Calculated properties

MgCu2SiSe2S2 (Pmn21) by HSE06 → volume 20.6 Å³ per atom
Al7Ga8InAs8P8 (P1) by r2SCANh → volume 21.8 Å³ per atom
Al2Au5Cu5 (C2/m) by r2SCAN → volume 14.5 Å³ per atom
InSbSe (Pm) by optB86b-vdW → volume 33.3 Å³ per atom
Ru2Ir2PtB5 (Imm2) by r2SCAN → volume 10.6 Å³ per atom
PdHfGe (Pnma) by r2SCAN → volume 16.8 Å³ per atom
Mo5Ge3 (I4/mcm) by r2SCAN → volume 15.0 Å³ per atom
AuZnCuSiSe2S2 (P21) by r2SCAN → volume 21.2 Å³ per atom
Pb16PtZr12Ti3O48 (P1) by r2SCAN → volume 14.2 Å³ per atom
CdLuCsSe3 (Cmcm) by r2SCAN+rVV10 → volume 30.2 Å³ per atom
FeNd3O6 (Cmc21) by r2SCAN → volume 15.0 Å³ per atom
Rb3(O2)2F (Immm) by r2SCAN → volume 20.7 Å³ per atom
Nb4Bi4PbBaO18 (Amm2) by HSE06 → volume 14.4 Å³ per atom
CuGeAsTe (R3m) by HSE06+D3 → volume 23.5 Å³ per atom
lithium trititanate (P21/m) by r2SCAN → volume 10.9 Å³ per atom
MnHgTeO6 (P312) by r2SCAN+U → volume 12.3 Å³ per atom
PdCa17Ba9O27 (P3m1) by r2SCAN0 → volume 15.7 Å³ per atom
Ni27MgSi26 (Pm-3m) by r2SCAN → volume 11.0 Å³ per atom
LaMn3Ga4O12 (Im-3) by r2SCAN+U → volume 10.2 Å³ per atom
ZrBaTe3 (Pnma) by r2SCAN → volume 34.4 Å³ per atom
Bi3CuZr5 (P63/mcm) by PBEsol → volume 21.2 Å³ per atom [lab value: volume 22.81 Å³/atom (293 K, diffraction)]
Pd3Ag5 (R-3m) by r2SCAN → volume 16.2 Å³ per atom
SnPbCa2Te4 (P4/mmm) by r2SCAN+rVV10 → volume 32.6 Å³ per atom
KAg2AsSe4 (I-42m) by r2SCAN+rVV10 → volume 26.3 Å³ per atom